First-principles data

## Ti₃Cu intermetallic in I4/mmm, #139
DFT (r2SCAN) results
in-plane ρ0 × λ (⊥ c): 7.909 10⁻¹⁶ Ω m²
ρλ product along [001]: 13.21 10⁻¹⁶ Ω m²

## CsRbH₂Se₂ in Pm, #6
DFT (PBEsol) results
lowest q = 0 optical phonon frequency ν_opt (minus sign if imaginary): 19.36 cm⁻¹
orientationally averaged electronic relative permittivity εr,∞: 3.198
zero-frequency electronic refractive index (directional average): 1.788

## Ca₂Au₄ZnGaIn₂ in C222, #21
DFT (PBEsol) results
lowest q = 0 optical phonon frequency ν_opt (minus sign if imaginary): 30.01 cm⁻¹

## Al₂BAs₃ in I-4m2, #119, P = 4 GPa
PBEsol on HSE06 bands + SOC results
electron mobility averaged over all directions at 300 K: 466.4 cm² V⁻¹ s⁻¹
μe,ab (300 K): 617.6 cm² V⁻¹ s⁻¹
mobility of electrons parallel to the c axis at T = 300 K: 164.0 cm² V⁻¹ s⁻¹
directionally averaged hole mobility at 300 K: 736.0 cm² V⁻¹ s⁻¹
hole drift mobility μp (⊥ c, T = 300 K): 794.6 cm² V⁻¹ s⁻¹
mobility of holes in the c direction at 300 K: 618.7 cm² V⁻¹ s⁻¹

## ZrPt₂In intermetallic in Fm-3m, #225
hybrid DFT (HSE06) results
calculated band-gap energy: 0.00 eV

## dicalcium cuprate in Immm, #71, -3% strain applied along the [100] axis
HSEsol results
calculated band-gap energy: 0.00 eV
expt.: unstrained Ca2CuO3 (Immm): band gap 1.7 eV (electron spectroscopy)

## HfMoSe₃Te in P3m1, #156, in the TiMoSe₃Te lattice
r2SCAN+rVV10 results
lowest q = 0 optical phonon frequency ν_opt (minus sign if imaginary): 23.09 cm⁻¹

## Sr₂AgAuO₄ (strontium silver gold oxide) in C2/m, #12
MS0 results
conduction-band effective mass: 1.18 m_e

## ε-Ag3Sn in Pmmn, -2% biaxial strain in the (001) plane
SCAN+rVV10 results
D(E) averaged from about 0.2 eV below to about 0.2 eV above EF: 0.267 states/eV per atom
energy relative to the unstrained structure: 8.669 meV atom⁻¹
average in-plane stress (tensile positive): -3.162 GPa

## Rb₂HgSe (rubidium mercury selenide) in Fm-3m, #225
PET-MAD-S 1.6 (machine-learned potential) results
cell volume per atom: 35.5 A^3/atom

## NbCoSi in F-43m
DFT (r2SCAN) results
elastic constant C44: 116.9 GPa
Hill-averaged Poisson ratio: 0.262
longitudinal wave speed cL in a polycrystal: 7.317 km/s
transverse sound velocity vt of the polycrystalline aggregate: 4.155 km/s
θD from elastic constants: 562.7 K

## YSO in Cmce, #64
hybrid DFT (HSE06) results
calculated min. direct gap: 3.086 eV

## AgGaI₄ (silver gallium iodide) in I-4, #82, P = 3 GPa
DFT (r2SCAN) results
a-axis lattice constant: 6.018 Å
c-axis length: 11.33 Å
density: 5.546 g cm⁻³
avg. NN distance rNN: 2.586 Å
mean distance d_avg of the 4 nearest atoms from the Ga site: 2.551 Å

## BaCa₃Zn₂ intermetallic in P4mm, #99
DFT (PBEsol) results
bulk modulus B: 23 GPa

## Mg₂PbS₃ (magnesium lead sulfide) in P-3m1, #164
TASK results
harmonic mean of the directional hole effective masses: 0.442 m_e

## MgP (magnesium phosphide) in I4/mmm, #139
DFT (PBEsol) results
cell volume per atom: 24.1 A^3/atom

## CdAs₂PbO₆ in R3, #146
SevenNet-l3i5 (machine-learned potential) results
bulk modulus B: 25 GPa

## Cd₄GeS₅ in I4/mmm, #139
PET-MAD-S 1.6 (machine-learned potential) results
elastic constant C44: 32.86 GPa
Hill-averaged Poisson ratio: 0.296
longitudinal wave speed cL in a polycrystal: 4.708 km/s
transverse sound velocity vt of the polycrystalline aggregate: 2.534 km/s
θD from elastic constants: 309.7 K

## TiWS₂Te₂ in P-6m2, #187, uniaxial ε_[11-20] = +2%, ε⊥ = 0
optB88-vdW results
remark: doubtful: the cells may be in different spin or electronic states, so their differences needn't come from the stated change
net magnetic moment μ: 0.03 Bohr magnetons per atom

## CoAgTe₄ (cobalt silver telluride) in P2/m, #10, P = 1.5 GPa
hybrid DFT (HSE06) results
remark: without LO-TO splitting
top zone-centre optical mode: 261 cm⁻¹

## WTiRu2C4 in Pmm2
hybrid DFT (HSE06) results
D(E) averaged from about 0.2 eV below to about 0.2 eV above EF: 0.193 states/eV per atom

## FrOsF₆ (francium osmium fluoride) in R-3m, #166
hybrid DFT (HSE06) results
remark: doubtful: the cell may not be fully relaxed; without LO-TO splitting
top zone-centre optical mode: 693 cm⁻¹

## Ir₄Bi₄SeS₃ in R3, #146
DFT (r2SCAN) results
formation energy per atom: -0.34 eV atom⁻¹

## Ti3VC2Si2 in P3m1
DFT (PBEsol) results
lowest q = 0 optical phonon frequency ν_opt (minus sign if imaginary): 124.6 cm⁻¹
ρph(300 K) in the ab plane: 23.93 μΩ-cm
phonon-limited resistivity along the c axis at 300 K: 34.49 μΩ-cm
conduction-electron mean free path at 300 K: 5.448 nm

## Cd₃Zn₂Te₅ (cadmium zinc telluride) in I-4m2, #119
DFT (PBEsol) results
elastic constant C13: 37.38 GPa
elastic constant C33: 59.42 GPa
elastic constant C44: 23.10 GPa
Hill-averaged Poisson ratio: 0.329
longitudinal wave speed cL in a polycrystal: 3.402 km/s
transverse sound velocity vt of the polycrystalline aggregate: 1.717 km/s

## SrZnW2O8 in I-4
r2SCAN+rVV10 results
conduction-band effective mass: 0.92 m_e

## TaWV2S8 in Pmm2, +0.8% biaxial strain in the (010) plane
DFT (LDA) results
net magnetic moment μ: 0.00 Bohr magnetons per atom

## Ag₂AlBTe₃Se in P1, #1
PET-OMAD-S (machine-learned potential) results
transverse sound velocity vt of the polycrystalline aggregate: 1.806 km/s
θD from elastic constants: 205.7 K

## rhombohedral Al4C3 in R-3m, +3.6% shear strain between [0001] and [11-20]
DFT (r2SCAN) results
calculated band-gap energy: 1.63 eV
expt.: unstrained Al4C3 (R-3m): band gap 2.0 eV (approximate value)

## Mg2LaAs2 in P-3m1
DFT (r2SCAN) results
remark: without LO-TO splitting
top zone-centre optical mode: 276 cm⁻¹

## PtTe in R-3m, -1.6% biaxial strain in the (0001) plane
optB88-vdW results
remark: without LO-TO splitting
top zone-centre optical mode: 167 cm⁻¹
expt.: PtTe (R-3m): highest zone-centre phonon 185.1 cm⁻¹ (film, Raman)

## YZn₂Ge (yttrium zinc germanide) in P4/mmm, #123, under biaxial strain of +2.4% in the (001) plane
DFT (r2SCAN) results
cell volume per atom: 19.3 A^3/atom